Calculated properties

Calculations on YGa in Cmcm with r2SCAN+D3 yield a formation enthalpy of -0.8 eV atom⁻¹. Experiment gives it a formation enthalpy of -0.74 eV/atom (powder, high-temperature direct synthesis calorimetry).
Calculations on C15 ZrCr2 in Fd-3m with rev-vdW-DF2 yield a volume per atom of 15 Å³/atom. As measured, it has a volume of 15.65 Å³/atom (diffraction).
With r2SCAN+D3, we obtain for zincite (ZnO) a bulk elastic modulus of 154 GPa. Experimentally, it has a bulk modulus of 139.4 GPa (wurtzite).
With r2SCAN+D3, we obtain for chalcopyrite ZnGeAs2 in I-42d a volume per atom of 22 Å³/atom. Measurements on it find a volume of 22.40 Å³/atom (diffraction).
Calculations on monoclinic CuF2 in P2_1/c with r2SCAN+D4 yield a unit cell dimension a of 3.319 Å, a cell length b of 4.514 Å, a lattice parameter c of 5.295 Å and a unit cell parameter beta of 120.70 degrees. As measured, it has a = 3.302, b = 4.56, c = 5.352 Å (295 K, powder X-ray diffraction, on the paper's own axes).
Calculations on CsSbSe2 in P2_1/c (geometry: r2SCAN-rVV10) with r2SCAN0 yield a calculated smallest direct gap of 3.03 eV.
With hybrid DFT (HSE06), we obtain for Rb2CuCl4 in Cmce a formation enthalpy of -1.5 eV atom⁻¹.
Calculations on cubic double perovskite Ba2MgWO6 (geometry optimized with r2SCAN) with G₀W₀@PBE yield a calculated smallest direct gap of 4.67 eV.